L12 Cu3Ag (Pm-3m, cubic) ((001) in-plane biaxial strain of +2%) was studied in AM05, where its Fermi velocity averaged over the Fermi surface equals 8.785 10⁵ m/s, its strain-induced change in total energy equals 3.251 meV per atom and its average in-plane stress (tensile positive) equals 1.528 GPa.
Within PET-MAD-S 1.6+D3(BJ) (machine-learned potential), cinnabar-type mercuric selenide (P3221, trigonal) ((0001) in-plane biaxial strain of +2.25%) is found to have a lowest optical phonon frequency at Γ (imaginary shown as negative) of 32.73 cm⁻¹.
Within DFT (PBE), AlCu (P63/mmc, hexagonal) (fixed SnCu cell) is found to have a mean density of states in a window of roughly ±0.2 eV centred on EF of 0.533 states/eV per atom and a Fermi velocity averaged over the Fermi surface of 8.735 10⁵ m/s.
InCu3O2 (R-3m, rhombohedral) was studied in DFT (PBEsol), where its volume per atom equals 15 Å^3/atom.
InScZnO4 (R3m, rhombohedral) ((0001) in-plane biaxial strain of +2%, no out-of-plane cell relaxation) was studied in DFT (LDA), where its average nearest-neighbour interatomic distance equals 2.035 angstrom, its minimum first-shell distance around Sc equals 1.985 angstrom and its maximum first-shell Sc–neighbour separation r_max equals 2.120 angstrom.
Within MACE-MPA-0 (machine-learned potential), RuCo2Al (Fm-3m, cubic) is found to have a ΔHf of -0.1 eV atom⁻¹.
chalcopyrite magnesium silicon arsenide (I-42d, tetragonal) was studied in SevenNet-l3i5 (machine-learned potential), where its bulk modulus K equals 58 GPa.
CuBiTe2 (R-3m) was studied in DFT (PBEsol), where its mean density of states in a window of roughly ±0.2 eV centred on EF equals 0.346 states/eV per atom and its Fermi velocity averaged over the Fermi surface equals 7.105 10⁵ m/s.
MoSi2C3 (Imm2, orthorhombic) was studied in DFT (PBE), where its volume per atom equals 11 Å^3/atom.
Within PET-MAD-S 1.6 (machine-learned potential), In2AlPSb2 (I-4m2, tetragonal) is found to have an elastic tensor component C44 of 32.95 GPa, a Poisson's ratio from the Hill-averaged bulk and shear moduli of 0.295, a theoretical Vickers hardness (Hv, empirical model) of 3.671 GPa, a polycrystalline P-wave velocity of 4.123 km/s, a transverse wave speed cT in a polycrystalline solid of 2.222 km/s and a Debye temperature from elastic constants of 238.1 K.
indium(III) antimonide (-1% axial strain in the [111] direction) was studied in DFT (r2SCAN), where its volume per atom equals 35 Å^3/atom. Experiment gives unstrained InSb (F-43m) a volume of 34.12 Å³/atom (diffraction).
Within DFT (r2SCAN), NiCr2S4 (Fd-3m, cubic) (remark: doubtful) is found to have a mean density of states in a window of roughly ±0.4 eV centred on EF of 0.431 states/eV per atom, a spin polarization near EF of 77.39 % and a largest local magnetic moment (spin contribution) of 2.830 Bohr magnetons. As measured, NiCr2S4 (monoclinic, C2/m) has an ordered moment of 2 μB (for Cr, neutron diffraction).
MnFeIrNi5 (Pmm2, orthorhombic) was studied in DFT (PBE), where its mean density of states in a window of roughly ±0.2 eV centred on EF equals 1.055 states/eV per atom, its spin polarization near EF equals 6.38 % and its largest local magnetic moment (spin contribution) equals 2.968 Bohr magnetons.
A sheet of Pb3GeSe4 was studied in DFT (PBE), where its average nearest-neighbour interatomic distance equals 2.799 angstrom, its geometric thickness (center to center of the outermost atoms) equals 2.533 angstrom, its lattice constant a equals 7.392 angstrom and its average Pb-site bond length (4 nearest neighbors) equals 2.933 angstrom.
cadmium(II) sulfide (P3m1, trigonal) ((0001) in-plane biaxial strain of -1.5%) was studied in PET-OMat-S (machine-learned potential), where its volume per atom equals 26 Å^3/atom. In the lab, unstrained CdS (F-43m) shows a volume of 24.81 Å³/atom (diffraction).
CdZn4O5 (R3m, rhombohedral) was studied in DFT (PBE), where its ρ_calc equals 5.698 g/cm^3, its average nearest-neighbour interatomic distance equals 2.012 angstrom, its lattice constant a equals 3.326 angstrom, its lattice parameter c equals 41.42 angstrom and its average Cd-site bond length (4 nearest neighbors) equals 2.190 angstrom.
Within DFT (r2SCAN), Cs3RbPt2Cl12 (P-4m2, tetragonal) is found to have a static relative permittivity of 5.
CdMgSTe (R3m, rhombohedral) ((10-10) in-plane biaxial strain of +2%) was studied in PET-MAD-S 1.6 (machine-learned potential), where its volume per atom equals 29 Å^3/atom.
Within PBE+D3(BJ), 3R-TaS2 (R3m) is found to have a D(EF) of 0.773 states/eV per atom and a Fermi velocity averaged over the Fermi surface of 2.778 10⁵ m/s.
Within DFT (PBEsol), Ni4SiGe3 (Pm, monoclinic) (+1% axial strain in the [010] direction) is found to have a maximum first-shell Si–neighbour separation r_max of 2.427 angstrom and a mean transverse normal strain of -0.427 %.
Zn3S2Se (P3m1, trigonal) (pressurized to 6 GPa) was studied in HSE06@PBE, where its calculated minimum vertical band gap equals 3.006 eV.
Ga4TeSe3 (P3m1, trigonal) (pressurized to 3 GPa) was studied in PBE+D3(BJ), where its volume per atom equals 24 Å^3/atom.
Within DFT (PBE), chalcopyrite CuGaS2 (I-42d) (remark: doubtful) is found to have a calculated minimum vertical band gap of 0.579 eV. As measured, it has a band gap of 2.49 eV (chalcopyrite, direct).
Within MACE-MPA-0 (machine-learned potential), Pb3Sn2S2Se3 (R3m, rhombohedral) ((001) in-plane biaxial strain of -3%) is found to have a strain-induced change in total energy of 9.830 meV per atom and an average in-plane stress (tensile positive) of -1.732 GPa.
Within MACE-MPA-0 (machine-learned potential), MnIr3 (P63/mmc, hexagonal) (remark: not the ground state) is found to have a volume per atom of 14 Å^3/atom.
AsCuS2 (P3m1, trigonal) was studied in PET-OMAD-S (machine-learned potential), where its lowest optical phonon frequency at Γ (imaginary shown as negative) equals 23.93 cm⁻¹.
Bi2ScAlO6 (P4/mmm, tetragonal) (pressurized to 2 GPa) was studied in DFT (PBE), where its relative volume variation equals -1.183 %.
CdMnTe2 (R3m, rhombohedral) was studied in DFT (LDA) (remark: not the ground state), where its net magnetic moment μ equals 1.2 μ_B/atom.
Within Stillinger-Weber (force field), Cd3SSeTe (P3m1, trigonal) is found to have a lowest optical phonon frequency at Γ (imaginary shown as negative) of 54.35 cm⁻¹.
NaBiHfTiO6 (F-43m) was studied in DFT (r2SCAN) (remark: doubtful), where its CBM effective mass equals 0.30 m₀.
LuH3O3 (P63, hexagonal) was studied in HSE06@PBE, where its calculated minimum vertical band gap equals 5.799 eV.
Hf2SnSiO8 (I-4m2, tetragonal) was studied in DFT (PBE), where its volume per atom equals 12 Å^3/atom.